Computed values

[HSE06] monoclinic CoAlSi (No. 11), under 3 GPa pressure: mean density of states in a window of roughly ±0.2 eV centred on EF = 0.352 states/eV per atom
[HSE06] A15 Cr3Pt, under 3 GPa pressure (remark: doubtful: the run may have ended in a false, metastable or unconverged electronic or spin state): wavenumber of the lowest-lying optical phonon at the Brillouin zone centre (negative if imaginary) = -383.3 cm-1
[OFR2] orthorhombic GaAlB2N4 (No. 38), ε_biax = -1.6% in the (001) plane: mean atomic volume = 8.1 Å³ per atom
[PBEsol] rhombohedral MgCdO2 (No. 160), under 2 GPa pressure: mean atomic volume = 13.7 Å³ per atom
[PBEsol] LiTaOsSi (F-43m): hole effective mass mh* harmonically averaged over directions = 0.496 mₑ, G_Hill = 102.4 GPa, VRH-averaged elastic modulus E = 265.1 GPa, C11 = 297.4 GPa, C12 = 174.7 GPa
[HSE06] Fe2C (I4/mcm) (remark: doubtful; without LO-TO splitting): highest Γ-point phonon frequency = 497 cm-1
[r²SCAN+rVV10] h-BN, strained +1.5% in shear between [11-20] and [1-100] (remark: without LO-TO splitting): highest Γ-point phonon frequency = 1381 cm-1; vs experimental value: unstrained BN (hexagonal, AA' stacking, P63/mmc): highest zone-centre phonon 1366 cm⁻¹ (Raman spectroscopy)
[r2SCAN] orthorhombic CsRb2MgBr5 (No. 71), ε_biax = -1.5% in the (100) plane: wavenumber of the lowest-lying optical phonon at the Brillouin zone centre (negative if imaginary) = 37.68 cm-1, orientationally averaged electronic relative permittivity εr,∞ = 2.687, orientationally averaged refractive index in the long-wavelength limit = 1.639